compound  space group  functional  remark  result  measured
BiCuP2Se6  P-31c, No. 163  HSE06  -  calculated minimum direct band gap 1.75 eV  band gap = 1.2 eV (powder, 295 K, diffuse reflectance)
CdAl4O7  C2/c, No. 15  HSE06  -  calculated minimum direct band gap 4.92 eV; calculated band gap in the presence of spin-orbit coupling 4.92 eV; theoretical density 3.78 g/cm³; energy above the lowest-energy combination of other phases -3 meV/atom  -
Ca2SF2  P-3m1, No. 164  HSE06  -  calculated minimum direct band gap 4.77 eV  -
ilmenite-type ZnTiO3  R-3  PBE0  -  calculated minimum direct band gap 5.64 eV; theoretical density 5.20 g/cm³; energy above the lowest-energy combination of other phases 24 meV/atom  band gap = 3.1 eV, density = 5.16 g/cm³
AgIn3P2Te2  P-4m2, No. 115  HSE06  -  calculated minimum direct band gap 0.73 eV  -
TbAlH6  R-3m, No. 166  HSE06  4f levels left out  calculated minimum direct band gap 3.79 eV  -
calcium monophosphide  P-62m, No. 189  HSE06  -  calculated minimum direct band gap 1.74 eV  -
Cu4HfTe4  I-42m, No. 121  HSE06  -  calculated minimum direct band gap 2.29 eV; calculated band gap in the presence of spin-orbit coupling 1.93 eV  -
Ag2HgSiSeS3  Pmn21  HSE06  -  calculated minimum direct band gap 1.42 eV; theoretical density 5.49 g/cm³; energy above the lowest-energy combination of other phases 18 meV/atom  -
AgPS  Pnma, No. 62  HSE06  -  calculated minimum direct band gap 1.04 eV; calculated band gap in the presence of spin-orbit coupling 0.86 eV  -
Mg2NbN3  C2/c  HSE06  -  calculated minimum direct band gap 3.09 eV; theoretical density 4.17 g/cm³; energy above the lowest-energy combination of other phases -131 meV/atom  -
MgZn2Te3  Cc  HSE06  -  calculated minimum direct band gap 2.52 eV  -
Ge5Te6  C2/c, No. 15  HSEsol  -  calculated minimum direct band gap 0.70 eV; theoretical density 5.76 g/cm³; energy above the lowest-energy combination of other phases 53 meV/atom  -
Pb3SiO8  P3221  HSE06  -  calculated minimum direct band gap 0.19 eV  -
Al4C2SeS  P3m1, No. 156  HSE06  -  calculated minimum direct band gap 3.95 eV  -
ZnIn2SnSb4  I-42m, No. 121  HSE06+D3  -  calculated minimum direct band gap 0.63 eV; calculated band gap in the presence of spin-orbit coupling 0.37 eV; theoretical density 5.89 g/cm³; energy above the lowest-energy combination of other phases 5 meV/atom  -